With DFT-HSE06, we obtain for Rb3SbF6 [R3] a calculated band gap of 5.7 eV. Calculations on Ba2SrRu3O9 [R-3m] (at 1.5 GPa) with OFR2 yield a density of electronic states g(E) within roughly 0.4 eV on either side of the Fermi level of 0.602 states/eV per atom. With HSE06+D3(BJ), we obtain for monoclinic C₂I₄O₂Pt₂ [C2/c, monoclinic] (-2.25% (001) biaxial strain, out-of-plane dimension fixed) (remark: doubtful) an electron effective mass of 1.43 m0. Calculations on hexagonal GeIrTi [P-6m2, hexagonal] with MACE-MPA-0 (machine-learned potential) yield a Debye temperature (elastic) of 327.6 K. Measurements on GeIrTi (Pnma) find a Debye temperature of 399 K (polycrystal, calorimetric, T^3 term of low-temperature specific heat). Calculations on triclinic C₆H₈N₁₀O₁₀ [P-1, triclinic] (at 3 GPa) with HSE06+D3 yield a V/N of 9 A^3/atom. Measurements on C6H8N10O10 (P-1) at ambient pressure find a volume of 10.11 Å³/atom (173 K, diffraction). With DFT-r2SCAN, we obtain for IrAuCu4 [Pmmm] a heat of formation of 0.1 eV per atom. Calculations on Ca2Zn6SiGe [Amm2] with DFT-r2SCAN (remark: doubtful) yield a mean distance to the closest neighbouring atom of 2.599 Å. Calculations on monoclinic Pb₃SSe₂ [C2/m, monoclinic] (C2/m ordering) with DFT-r2SCAN yield a calculated band gap of 0.7 eV.